cinnabar HgTe (P3121) by HSE06 -> computed lowest direct band-gap energy E_dir 1.216 eV [expt.: HgTe (F-43m): band gap = 0 eV (a semimetal, at an unstated temperature)]
Cu₂InAlO₄ (No. 164), (0001)-plane biaxial strain: -1.6% by SevenNet-0+D3(BJ) (machine-learned potential) -> volume per atom 12 A^3/atom
Th2Cu (I4/mcm) by r2SCAN -> density ρ 11.47 g/cc, average nearest-neighbor distance 3.015 Å, unit-cell parameter a 7.316 Å, lattice constant c 5.710 Å, mean Cu-site bond distance (CN = 2) 2.855 Å [expt.: a = 7.28 Å (CuAl2 type (C16), X-ray powder diffraction)]
ZnAl₂O₄ spinel (No. 227) by CHGNet 0.3.0 (machine-learned potential) -> K0 183 GPa [expt.: bulk modulus = 201.7 GPa]
Cs2PbSnI6 (P4/m) by revPBE+D3(BJ) -> electron band mass 0.12 m_0
Ag3Cu3Sn2 (Pm), +0.75% uniaxial strain along [010] by LDA -> volume per atom 16 A^3/atom
CrFe3O6 (R3), -1% biaxial strain in the (0001) plane by PBE -> volume per atom 10 A^3/atom
IrAl₃ (No. 25) by PET-OMAD-S (machine-learned potential) -> G_VRH 58.44 GPa, polycrystalline Young's modulus (Hill) 155.3 GPa, Poisson's ratio (Hill) 0.329, longitudinal sound velocity vl (polycrystalline) 5.384 km/s, aggregate shear-wave velocity VS 2.718 km/s, Debye temperature from elastic wave velocities 373.5 K
Co3NiSi8 (C2/m), +1.6% biaxial strain in the (100) plane by GFN1-xTB (tight binding) -> volume per atom 14 A^3/atom
Ni by r2SCAN+rVV10 -> second-order elastic constant C12 179.4 GPa, second-order elastic constant C44 149.1 GPa, highest spin moment of any atom 0.737 μ_B, Poisson's ratio (Hill) 0.291, longitudinal sound velocity vl (polycrystalline) 6.306 km/s, aggregate shear-wave velocity VS 3.424 km/s [expt.: C12 = 154.9 GPa (single crystal, 300 K), C44 = 122 GPa (fcc, single crystal), ordered moment = 0.62 μB (for Ni, neutron scattering), Poisson's ratio = 0.31 (293 K), longitudinal speed of sound = 5.6 km/s (isotropic), transverse speed of sound = 2990 m/s (polycrystal, unmagnetized)]
α-MgH₂ by PBE -> lowest Γ-point phonon frequency excluding acoustic modes (imaginary reported as negative) 183.9 cm⁻¹, mean electronic dielectric constant ε∞ 3.923, long-wavelength index of refraction (isotropic average) 1.981, birefringence Δn (ne − no) 0.010 [expt.: refractive index = 1.96 (alpha, rutile type, at 589.3 nm, along c, optical measurement)]
LiGaC (No. 194) by MACE-MPA-0 (machine-learned potential) -> K0 76 GPa
Mg₂CdZnTe₄ (No. 156) by PBEsol -> formation energy -0.6 eV/atom
NiCu₂Zn (No. 123), under uniaxial strain of -0.8% in the [110] direction by revPBE -> density of states N(E) averaged over approximately EF ± 0.2 eV 0.290 states/eV per atom, average band velocity magnitude at EF 6.155 10⁵ m/s
zinc-blende CdS, (111)-plane biaxial strain: -3% by LDA -> electron band mass 0.09 m_0 [expt.: unstrained CdS (wurtzite, P63mc): electron mass = 0.205 m_e (single crystal, exciton magneto-absorption)]
HfSnO₄ (No. 115) by PBEsol -> volume per atom 11 A^3/atom
MoCo₈Ni (No. 156) by PBEsol -> magnetic moment per atom 1.2 Bohr magnetons per atom
Sb₄Se₃S₃ (No. 31), (010)-plane biaxial strain: -1.6% by PBE0@PBE (remark: doubtful: the k-points may have missed a band edge, or a crossing of bands) -> computed energy band gap 1.9 eV [expt.: Sb4Se3S3 (alloy, Pnma): band gap = 1.33 eV (nanostructure, optical absorption)]
Al₄As₃Bi (No. 156) by PBEsol -> K0 62 GPa
α-Ti₃AlC₂, +3% [0001] uniaxial strain, lateral dimensions fixed by PBEsol -> computed energy band gap 0.0 eV [expt.: unstrained Ti3AlC2 (MAX phase, P63/mmc): band gap = 0 eV (a metal, no gap)]
CaSrHfZrO6 (F-43m) by PBE -> formation energy -3.3 eV/atom
Cu2NiBi (Fm-3m) by SevenNet-l3i5 (machine-learned potential) (remark: doubtful: the cell is unstable against strain in DFT) -> second-order elastic constant C11 81.49 GPa, second-order elastic constant C12 118.7 GPa, second-order elastic constant C44 17.35 GPa
anti-K2NiF4-type Sr₄Sb₂O by SCAN -> lowest Γ-point phonon frequency excluding acoustic modes (imaginary reported as negative) 19.55 cm⁻¹
Cs₂V₆O₁₃ (No. 12) by PBE+U -> magnetic moment per atom 0.0 Bohr magnetons per atom